Computed values

Al3CoPt2Hf3 (P-62m) by r2SCAN → formation energy -0.9 eV/atom
BiSrO3 (C2/m) by HSE06 → calculated band gap 1.0 eV
cubic triniobium tin by r²SCAN-L → formation energy -0.2 eV/atom; vs observed: NbSn0.3333 (alloy, Pm-3n): formation enthalpy -21.59 kJ/mol, or -0.1678 eV/atom (298 K, Knudsen effusion mass spectrometry at high temperature)
ReNbZr2S8 (Imm2) by r²SCAN+D3(BJ) → density of states within about 0.4 eV of the Fermi level 0.303 states/eV per atom
CuIrBa2O6 (I4/m), +1% biaxial strain in the (100) plane by r2SCAN → calculated band gap 0.0 eV
AgSe (I4/m) by r2SCAN → lattice constant a 8.719 Å, lattice constant c 5.229 Å, density 6.244 g/cm³, mean distance to the nearest neighbour 2.549 Å, shortest distance from Ag to its first shell of neighbours 2.549 Å, longest distance from Ag to its first shell of neighbours 2.666 Å
Al4NiPt2Cu (Cmmm) by LAK → density of states within about 0.2 eV of the Fermi level 0.284 states/eV per atom
MnCo5Tl6 (Cmmm), -1% biaxial strain in the (001) plane by r2SCAN (remark: doubtful) → volume 18 Å³/atom
AlHgNO (Pmma) by r2SCAN → mean electron effective mass 0.58 m_e
Ba3Sn5 (Cmcm), +3% biaxial strain in the (001) plane, other dimensions held by PBEsol → energy relative to the unstrained cell 13.30 meV/atom, mean in-plane stress, positive in tension 2.074 GPa
CsNa2As (Fm-3m) by HSEsol → mean electron effective mass 0.12 m_e
GeH3BCl5NSi (P2_1/m) by BEEF-vdW → calculated band gap 5.0 eV